Calculated properties

DFT-PBEsol gives KCuH₂O₂ in C2, no. 5 (at 10 GPa) an atomic volume of 10.0 Å^3/atom.
PBE+D3(BJ) predicts that TiMoS2Te2 in P-6m2 (+0.75% biaxial strain in the (0001) plane) has an atomic volume of 20.9 Å^3/atom.
PBE+U gives AuCoF₃ in R-3c, no. 167 an atomic volume of 13.4 Å^3/atom.
rSCAN predicts that LiLaAg₂ in P4/mmm, no. 123 (-0.8% uniaxial strain along [110]) has an atomic volume of 23.3 Å^3/atom.
PET-MAD-S 1.6 (machine-learned potential) gives BeSiN₂ in P-6m2, no. 187 an atomic volume of 9.6 Å^3/atom. Measurements on BeSiN2 (Pna21) find a volume of 8.36 Å³/atom (diffraction).
DFT (LDA) predicts that Au₃AgIn in P3m1, no. 156 (+2% biaxial strain in the (0001) plane) has an atomic volume of 19.7 Å^3/atom.
DFT-PBE predicts that SnGe in I-4m2, no. 119 has an atomic volume of 23.8 Å^3/atom.
PET-MAD-S 1.6 (machine-learned potential) predicts that SnO₂ in P4₂/nmc, no. 137 (at 2 GPa) has an atomic volume of 11.3 Å^3/atom. Measurements on SnO2 (P42/mnm) at ambient pressure find a volume of 11.92 Å³/atom (diffraction).
DFT-PBEsol predicts that HfFeSe in F-43m, no. 216 (-1.2% uniaxial strain along [111]) has an atomic volume of 15.7 Å^3/atom.
DFT-PBE gives Mg₃ZnO₄ in Pm-3m, no. 221 (-1% biaxial strain in the (001) plane) an atomic volume of 9.6 Å^3/atom.
rev-vdW-DF2 predicts that PbSnI4 in R-3m has an atomic volume of 41.7 Å^3/atom.
MACE-MPA-0 (machine-learned potential) predicts that NiAs-type NiSb has an atomic volume of 17.7 Å^3/atom. In the lab, NiSb (P63/mmc) shows a volume of 17.22 Å³/atom (diffraction).
DFT (r2SCAN) gives Tl3BiCl6 in Fm-3m an atomic volume of 36.0 Å^3/atom.
DFT-PBE predicts that CdTe has an atomic volume of 36.4 Å^3/atom. As measured, it has a volume of 34.01 Å³/atom (diffraction).
DFT (r2SCAN) predicts that In4P2AsSb in Cm has an atomic volume of 28.7 Å^3/atom.
DFT-PBEsol predicts that CsCrI3 in P63/mmc has an atomic volume of 36.9 Å^3/atom.